Calculated properties

Formula	Symmetry	Case	Theory	Remark	Average volume per atom [Å^3/atom]	experimental value
Pt2S3Te	P-1, triclinic	pressurized to 2 GPa	SevenNet-l3i5 (machine-learned potential)	doubtful: it relaxed to a cell whose proportions differ from the given one's by over 8%	20.9	-
NiSe2	C2/m, monoclinic	+3.6% equibiaxial strain in (001)	DFT (PBEsol)	-	17.8	unstrained NiSe2 (Pa-3): volume 17.67 Å³/atom (diffraction)
Au2SrGeO4	I222, orthorhombic	-	r2SCAN meta-GGA	-	16.3	-
Pb2ScPO6	P4/mmm, tetragonal	-	r2SCAN meta-GGA	-	12.1	-
Al2GaIn3Sb5P	Cm, monoclinic	-	r2SCAN meta-GGA	-	30.4	-
NiPtZr3Hf3	R3, rhombohedral	-	r²SCAN+rVV10	-	19.3	-
SnAg2SbBi2	Cm, monoclinic	-	r2SCAN meta-GGA	-	27.7	-
AuCuNiSr	Pm, monoclinic	+0.5% equibiaxial strain in (100)	r2SCAN meta-GGA	-	21.0	-
Zr3MgAs	Pm-3m, cubic	-	MS1	-	25.3	-
C4H9NO4Se	Pc, monoclinic	+0.8% equibiaxial strain in (001)	r²SCAN+D3(BJ)	-	9.7	-
Al3Cu5Ag4	P3m1, trigonal	-	MACE-MPA-0 (machine-learned potential)	-	14.7	-
Ga5P2BiSb2	R3m, rhombohedral	-	DFT (PBEsol)	-	25.6	-
AuSrAs	P-6m2, hexagonal	-2.4% equibiaxial strain in (0001)	HSE06 hybrid DFT	-	24.2	-
In3Ir2Co	P-3m1, trigonal	-	DFT (PBEsol)	-	16.1	-
TiWCa2O6	C2/m, monoclinic	-	HISS	-	11.4	-
W2Al2O7	C2/m, monoclinic	-	DFT (PBEsol)	-	10.8	-
Sn2H2Cl4	P21/c	at 1.5 GPa	DFT-LDA	-	20.4	-
Hf2FePtSb2	I-42d	-	HSE06 hybrid DFT	-	19.7	-
C10H5ClO3	P-1, triclinic	pressurized to 6 GPa	r²SCAN+D3(BJ)-ATM	-	8.7	C10H5ClO3 (P-1) at ambient pressure: volume 10.99 Å³/atom (100 K, diffraction)
PtCoZr2Si2	C2/m, monoclinic	-	HSE06 hybrid DFT	-	15.4	-
In5PdY3	P-62m, hexagonal	uniaxially strained by +1.5% along [1-100]	HISS	-	24.0	-
HfZr5Ti4Mn6	Amm2	-	DFT (PBE)	-	16.8	-
C22H19NOSe	P1, triclinic	pressurized to 2 GPa	rVV10	doubtful: the cell isn't fully relaxed	9.0	C22H19NOSe (P1) at ambient pressure: volume 10.32 Å³/atom (100 K, diffraction)
Mg3Si2GeP6	C2, monoclinic	-	SevenNet-l3i5 (machine-learned potential)	-	21.7	-